First-principles data

As measured, HgI2 (red, P42/nmc) at ambient pressure has a highest zone-centre phonon of 144 cm⁻¹ (single crystal, B1g mode; some weaker modes not observed, Raman). HSE06+D3 predicts that mercury diiodide (#36) (at 2 GPa) (remark: without LO-TO splitting) has a highest zone-center phonon of 198 cm-1.
DFT (PBEsol) gives TiRu₅ (#65) (remark: without LO-TO splitting) a highest zone-center phonon of 254 cm-1.
r2SCAN+D3(BJ) predicts that Zr₂SnS₅Te (#1) (remark: without LO-TO splitting) has a highest zone-center phonon of 325 cm-1.
HSE06 hybrid DFT gives Mg₆Ga₂N (#225) (remark: without LO-TO splitting) a highest zone-center phonon of 487 cm-1.
DFT (PBEsol) gives Pb2SnSTe2 (P3m1) (remark: without LO-TO splitting) a highest zone-center phonon of 176 cm-1.
Measurements on unstrained Te (trigonal, P3121) find a highest zone-centre phonon of 140 cm⁻¹ (300 K, Raman scattering). r2SCAN meta-GGA gives tellurium (#152) (-1% uniaxial strain along [0001]) (remark: without LO-TO splitting) a highest zone-center phonon of 145 cm-1.
r2SCAN+D3(BJ) predicts that AsN₂F₅ (#71) (remark: without LO-TO splitting) has a highest zone-center phonon of 2419 cm-1.
r2SCAN meta-GGA predicts that Co2Pt2CuAl (P4mm) (remark: without LO-TO splitting) has a highest zone-center phonon of 309 cm-1.
DFT (PBEsol) predicts that Al₃InS₄Se₂ (#8) (remark: without LO-TO splitting) has a highest zone-center phonon of 478 cm-1.
r2SCAN meta-GGA predicts that CrSbF₆ (#148) (on the lattice of MoSbF6) (remark: without LO-TO splitting) has a highest zone-center phonon of 560 cm-1.
DFT (PBEsol) predicts that Ta₂Ti₃Ge (#166) (remark: without LO-TO splitting) has a highest zone-center phonon of 375 cm-1.
rVV10 gives Ge3SSe5 (P3m1) (on the lattice of Sn3SSe5) (remark: without LO-TO splitting) a highest zone-center phonon of 231 cm-1.
HSE06 hybrid DFT gives CsCl-type MnPd (+1.2% biaxial strain in the (001) plane) (remark: not the ground state; without LO-TO splitting) a highest zone-center phonon of 200 cm-1.
HISS gives CaZr₂SO₈ (#65) (remark: without LO-TO splitting) a highest zone-center phonon of 911 cm-1.
MACE-MPA-0 (machine-learned potential) predicts that YP₂ (#191) (remark: without LO-TO splitting) has a highest zone-center phonon of 168 cm-1.
r2SCAN+D3(BJ) predicts that HfSn₂Se₆ (#12) (remark: without LO-TO splitting) has a highest zone-center phonon of 243 cm-1.
r2SCAN+D3(BJ) predicts that NbReSSe3 (P3m1) (remark: without LO-TO splitting) has a highest zone-center phonon of 381 cm-1.
PET-MAD-S 1.6 (machine-learned potential) predicts that Rb₂Ag₂SeTe (#187) (-3% biaxial strain in the (10-10) plane, other dimensions held) (remark: without LO-TO splitting) has a highest zone-center phonon of 176 cm-1.
When RuO2 (P42/mnm) is measured, the highest zone-centre phonon is 715 cm⁻¹ (rutile, B2g, highest of Raman-active modes only, Raman scattering). DFT (PBEsol) gives rutile ruthenia (remark: without LO-TO splitting) a highest zone-center phonon of 716 cm-1.
Hartree-Fock predicts that MgCd₄S₂Se₃ (#160) (remark: without LO-TO splitting) has a highest zone-center phonon of 339 cm-1.
DFT (PBEsol) gives NaLuO₂ (#194) (remark: without LO-TO splitting) a highest zone-center phonon of 505 cm-1.
DFT-LDA predicts that NaCl-type stannous selenide (remark: doubtful; without LO-TO splitting) has a highest zone-center phonon of 43 cm-1.
PET-OMat-S (machine-learned potential) gives V₅Sn (#65) (remark: without LO-TO splitting) a highest zone-center phonon of 319 cm-1.
r2SCAN meta-GGA predicts that Sc₆InGa₂S₃ (#12) (remark: without LO-TO splitting) has a highest zone-center phonon of 358 cm-1.